Formula & Symmetry & System & Theory & Remark & Result & experiment \\
\hline
IrCo3Si4 & R3 & - & PBEsol & - & cell volume per atom 11 Å3/atom & - \\
Re2SeTe3 & P21/m & - & rev-vdW-DF2 & - & formation energy 0.0 eV per atom & - \\
KBiHf2O6 & Amm2 & - & PBEsol & - & formation energy -2.8 eV per atom & - \\
SnTi3N4Cl4 & Cmm2 & - & LDA & doubtful & m_h* (harmonic average over directions) 0.495 m_e & - \\
Hf2ZrWN4 & Cmmm & - & r2SCAN & - & cell volume per atom 11 Å3/atom & - \\
Si2N2O & Cmc21 & -1.2% uniaxial strain along [100] & PET-MAD-S 1.6+D3(BJ) (machine-learned potential) & - & cell volume per atom 12 Å3/atom & unstrained Si2N2O (Cmc21): volume 11.70 Å³/atom (diffraction) \\
MoSeTe & - & sheet, +1.5% biaxial strain in its plane & LDA & doubtful & conduction band minimum below the vacuum level 4.5 eV & - \\
ordered Hf0.5Zr0.5O2 & Cmmm & -3% biaxial strain in the (001) plane, other dimensions held & PBEsol & - & energy relative to the unstrained structure 36.14 meV per atom; half-trace of the in-plane stress tensor (compression negative) -15.98 GPa & - \\
CrHf4NbN6 & P-3m1 & +1.2% uniaxial strain along [0001] & r2SCAN+rVV10 & - & net spin moment 0.2 μ_B/atom & - \\
CsRbSnF6 & P3m1 & on the lattice of CsRbTiF6 & PBEsol & - & mean nearest-neighbour (NN) spacing 2.201 Å; mean bond length between the Sn site and its 6 nearest neighbours 1.984 Å & - \\
infinite-layer SrFeO2 & P4/mmm & spins alternating (001) planes & optB88-vdW & - & density of states within about 0.4 eV of the Fermi energy 0.517 states/eV per atom; largest on-site spin moment 2.946 μB; ΔE relative to the FM-initialized calculation 107.1 meV per Fe atom & SrFeO2 (P4/mmm): ordered moment 3.6 μB (for Fe, at 10 K, by neutron diffraction, on a powder) \\
Ta3NbN4O4 & Cm & -3% biaxial strain in the (100) plane & PBEsol & - & theoretical electronic band gap 2.1 eV & - \\
TiGeN2O & Cc & +0.75% shear strain between [001] and [100] & WC & - & theoretical minimum direct band gap 2.696 eV & - \\
AuCu4Al5 & Cm & - & SCAN & doubtful: it includes the strain energy of another functional's geometry & formation energy -0.4 eV per atom & - \\
TaVSe5 & Pm & -1% biaxial strain in the (001) plane & PBE+D3(BJ) & - & a 6.339 Å; lattice constant b 3.727 Å; lattice parameter c 8.461 Å; ρ_calc 5.502 g/cm^3; mean nearest-neighbour (NN) spacing 2.315 Å; min. V–1NN distance 2.209 Å & - \\
ScInAl2O6 & P-3m1 & - & PBEsol & without LO-TO splitting & maximum zone-center phonon frequency (no LO-TO splitting) 774 cm⁻¹ & - \\
Mn3B & Cmcm & on the lattice of Re3B & PBE & - & density of states within about 0.2 eV of the Fermi energy 1.035 states/eV per atom; near-E_F spin polarization 3.44 %; largest on-site spin moment 2.759 μB & - \\
Hf4WSi5 & R-3m & - & MACE-MPA-0 (machine-learned potential) & - & lowest zone-centre optic mode frequency (negative when imaginary) 63.85 cm⁻¹ & - \\
PdPt4Ni3 & P4mm & - & PET-OMat-S (machine-learned potential) & - & bulk modulus K 213 GPa & - \\
PbCaHf2O6 & I-42m & - & WC & doubtful: it includes the strain energy of another functional's geometry & formation energy -3.2 eV per atom & - \\
HgZn3S2Te2 & P3m1 & - & PBEsol+D3(BJ) & - & theoretical electronic band gap 0.0 eV & - \\
ZrS2 & - & atomically thin sheet, -1.5% uniaxial strain along a shortest lattice vector & PBE & - & ionisation energy 6.4 eV & - \\
Nb2O5 & I4/mmm & - & HSE06@PBE & - & theoretical minimum direct band gap 2.908 eV & Nb2O5 (orthorhombic, Pbam): band gap 3.5 eV \\
w-BN & - & - & LDA & - & theoretical minimum direct band gap 8.280 eV & BN (hexagonal (layered), P63/mmc): smallest direct gap 6.42 eV (film, 300 K, photocurrent excitation spectroscopy) \\
ordered Sn0.125Ge0.875 & P3m1 & - & PBE & - & a 4.147 Å; lattice parameter c 13.64 Å; ρ_calc 5.125 g/cm^3; mean nearest-neighbour (NN) spacing 2.522 Å & - \\
ordered ZrSi0.5Ge0.5 & Pmmm & - & r2SCAN & - & cell volume per atom 19 Å3/atom & - \\
NbMnCoAl & F-43m & -0.5% biaxial strain in the (001) plane & r2SCAN & - & cell volume per atom 13 Å3/atom & - \\
AlB5N6 & Cm & - & PET-OMAD-S (machine-learned potential) & - & cell volume per atom 7 Å3/atom & - \\
WMoSe2Te2 & P-6m2 & +2.4% biaxial strain in the (0001) plane & rev-vdW-DF2 & - & strain along the (0001) plane normal -1.154 % & - \\
Hf2WTiO8 & Pm & -1.6% biaxial strain in the (001) plane & PW91 & - & net spin moment 0.0 μ_B/atom & - \\
RbAg4In6 & P-6m2 & at 2 GPa & PBEsol & - & cell volume per atom 23 Å3/atom & - \\
PbSnCl6 & R3 & - & PBEsol+D3(BJ) & - & electron band mass 1.15 m_e & - \\